Calculated properties

[GGA-PBE] LiMg2 (No. 194) (remark: doubtful): density of states within about 0.2 eV of the Fermi level = 0.383 states/eV per atom
[optB88-vdW] cubic BTO, +1.5% biaxial strain in the (001) plane, other dimensions held: mean electron effective mass = 0.61 electron masses [lab value: unstrained BaTiO3 (phase not stated): electron mass = 10 m_e (smallest effective mass, slightly oxygen-deficient)]
[PET-OMat-S (machine-learned potential)] Fe6GeAs (No. 166): bulk modulus = 160 GPa
[MS2] Pt2NiCuAl5 (No. 156): calculated band gap = 0.00 eV
[PET-OMAD-S (machine-learned potential)] WMo2 (No. 164), +1.2% uniaxial strain along [0001]: volume = 15.5 Å³ per atom
[MACE-MPA-0 (machine-learned potential)] silver (Ag) (No. 166), at 2 GPa: volume = 17.6 Å³ per atom [lab value: Ag (Fm-3m) at ambient pressure: volume = 17.05 Å³/atom (293 K, diffraction)]
[GGA-PBE] GeInSbTe4, two-dimensional structure (remark: doubtful): ionization potential = 5.26 eV
[GGA-PBE] ordered Ge0.25Si0.75 (No. 10), +1% uniaxial strain along [100], other dimensions held: mean distance to the nearest neighbour = 2.383 Å, shortest distance from Si to its first shell of neighbours = 2.348 Å, longest distance from Si to its first shell of neighbours = 2.456 Å
[Stillinger-Weber (force field)] ordered ZnS0.5Se0.5 (No. 156), -0.8% biaxial strain in the (0001) plane: volume = 21.1 Å³ per atom
[GGA-PBE] CsAuAgCl3 (No. 40), +3.6% biaxial strain in the (001) plane: mean electron effective mass = 0.99 electron masses
[PBE+U] SrNi2Cr2O8 (No. 1): volume = 12.2 Å³ per atom
[GGA-PBEsol] ordered AlP0.5As0.5 (No. 8), +1% uniaxial strain along [100]: longest distance from Al to its first shell of neighbours = 2.464 Å, mean transverse strain = -0.224 %
[GGA-PBEsol] Co3NiSi8 (No. 221): volume = 12.7 Å³ per atom
[DFT-LDA] Ge3Si (P-4m2): volume = 21.2 Å³ per atom
[PBE+D3(BJ)] Tl2Ga2Se3Te (P3m1): volume = 28.8 Å³ per atom
[MACE-MPA-0 (machine-learned potential)] cubic BaMoO3, +3% biaxial strain in the (110) plane, other dimensions held (remark: without LO-TO splitting): highest zone-center phonon frequency = 391 cm⁻¹